PET-OMAD-S (machine-learned potential) predicts that N2 O1 Ti2 [Cmc2_1, no. 36] has an atomic volume of 16.2 Å³/atom.
r2SCAN predicts that Ni1 O6 Sr2 Te1 [I4/m, no. 87] ([001] axis strained uniaxially by -0.5%) (remark: not the ground state) has an atomic volume of 12.3 Å³/atom. As measured, unstrained Ni1 O6 Sr2 Te1 (C2/m) has a volume of 12.33 Å³/atom (diffraction).
MACE-MPA-0 (machine-learned potential) gives O3 Sc1 Y1 [P3m1, no. 156] an atomic volume of 12.7 Å³/atom.
PBE gives Al1 Ga1 In2 N4 [Cm, no. 8] ([100] axis strained uniaxially by +1.5%) an atomic volume of 13.6 Å³/atom.